Simulation summary

Formula, Space group, System, Theory, V/N [Å3/atom], observed
TiVC, P3m1, -, PBE, 11.9, -
α-Zr, P63/mmc, -1.5% biaxial strain in the (10-10) plane, PBE, 22.9, unstrained Zr (P63/mmc): volume = 23.28 Å³/atom (diffraction)
MnFe₂Ni₃, C2/m, uniaxial strain ∥ [100]: -3%, MACE-MPA-0 (machine-learned potential), 11.3, -
PbSiAs₂, R3m, "(0001) biaxial strain, ε = -1.5%", MACE-MPA-0+D3(BJ) (machine-learned potential), 26.6, -
ZrTiPd2Sn2, P-4m2, at 6 GPa, r2SCAN, 19.7, -
TlAlO₂, Fd3̄m, -, r2SCAN, 16.1, TlAlO2 (R-3m): volume = 14.90 Å³/atom (diffraction)
beta-Sn, I41/amd, -, GFN1-xTB (tight binding), 22.2, volume = 27.05 Å³/atom (diffraction)
phosphorus(III) oxide, Fd3̄m, -, r²SCAN+D3(BJ), 16.5, P2O3 (P21/m): volume = 16.60 Å³/atom (diffraction)
cubic BaSnO3, Pm-3m, started as P4mm, PBEsol, 14.1, volume = 13.87 Å³/atom (diffraction)
ordered W₀.₅Mo₀.₅O₂, P6̄m2, "(0001) biaxial strain, ε = +2%", PBE+D3(BJ), 11.8, -
CsCl-type SiCo, -, -, r2SCAN, 10.5, -
ZrN, P63/mmc, +0.5% uniaxial strain along [0001], PBEsol, 11.8, unstrained ZrN (Fm-3m): volume = 11.99 Å³/atom (diffraction)